Calculated properties

Measurements on NaCoO2 (R-3m) find a thermal conductivity of 37 W/(m K) (in the basal plane, 300 K). Boltzmann equation in the hybrid HSE06 predicts that O3-NaCoO2 (space group R-3m) has a fractional contribution of the wave-like channel to κ_ph at T = 300 K (BTE, HSE06 force constants) of 0.44 %, a ratio of the largest to the smallest principal lattice thermal conductivity at 300 K calculated with the HSE06 hybrid functional of 3.48, a κ_L along the lowest-κ_L direction (HSE06, 300 K) of 14.87 W/m-K, an average frequency-normalised phonon broadening at 300 K at the HSE06 level of 0.7 % and an average lattice thermal conductivity at 300 K from the Boltzmann transport equation (HSE06) of 39.48 W/m-K.
DFT (r2SCAN) predicts that Ba4Hf3O10 (space group I4/mmm) has a static dielectric constant of 31.4.
perturbation theory (r2SCAN) predicts that La3Cu3Sb4 (space group I-43d) has an electronic dielectric constant supplied to AMSET of 21.7.
DFT (r2SCAN) predicts that ScIrGe (space group Pnma) has a spectral width of the hyperbolic region of 0.00 eV, a chroma √(a*² + b*²) of 2, a CIELAB lightness of 74, an a* of 2, a colour coordinate b* of 1 and a minimum principal-axis plasma energy ħω_p,min of 1.45 eV.
r2SCAN+rVV10 gives AlGeTe3 (space group P-31m) a phononic thermal conductivity κ_ph parallel to the crystallographic a axis at 300 K from the BTE at the r2SCAN level of 5.10 W/m-K, a b-axis lattice thermal conductivity at 300 K from the Boltzmann transport equation with r2SCAN of 5.10 W/m-K, a mean free path above which phonons carry half of the heat at 300 K (Boltzmann transport, r²SCAN) of 44.4 nm, a κ_L (avg., isotopically pure, 300 K, r2SCAN-BTE) of 3.82 W/m-K, a four-phonon scattering fraction for heat-carrying modes at 300 K from the Boltzmann transport equation with r2SCAN of 5.2 % and a max. principal κ_L (300 K, BTE, r2SCAN) of 5.10 W/m-K.
isotropic Eliashberg theory in r2SCAN predicts that CuGa3 (space group Immm) has a superconducting T_c within the isotropic approximation to Eliashberg theory of 2.1 K.
r2SCANh predicts that Bi2TeO6 (space group Cmce) has an enthalpy of formation of -1.23 eV atom⁻¹.
Boltzmann equation in r2SCAN, with U's mass set to 87.6 predicts that SrUO4 (space group R-3m) (temperature: 300, mass of: U, mass: 87.6) has a wave-like tunneling fraction of the lattice thermal conductivity at 300 K from the Boltzmann transport equation in r2SCAN with the mass of one element altered of 2.75 %, a Γ_4ph/Γ_total of heat-carrying phonons at 300 K (r2SCAN, BTE, mass of one element changed) of 4.6 %, a phonon MFP at 50% κ_L accumulation at 300 K from the r2SCAN BTE with the atomic mass of one element modified of 16.5 nm, a κ_L along a at 300 K (BTE, r2SCAN, one element's mass modified) of 8.73 W/m-K, a r2SCAN lattice thermal conductivity κ_lat in the b direction at 300 K from the Boltzmann transport equation with one element's mass altered of 8.73 W/m-K and a lattice thermal conductivity along the c axis at 300 K (BTE, r2SCAN, one element's mass modified) of 10.69 W/m-K.